DFT results

LAK gives NaSb in P21/c a volume of 31 Å³/atom. When it is measured, the volume is 29.80 Å³/atom (diffraction).

optB86b-vdW gives copper thiophosphate (Cu$_{3}$PS$_{4}$) in Pmn2$_{1}$, orthorhombic a volume of 17 Å³/atom. In the lab, it shows a volume of 17.52 Å³/atom (diffraction).

optB86b-vdW gives BST50 (BaSrTi$_{2}$O$_{6}$) in Fm-3m, cubic a volume of 12 Å³/atom.

HSE06+D3 gives α-zinc phosphide a volume of 18 Å³/atom. Experimentally, it has a volume of 18.59 Å³/atom (diffraction).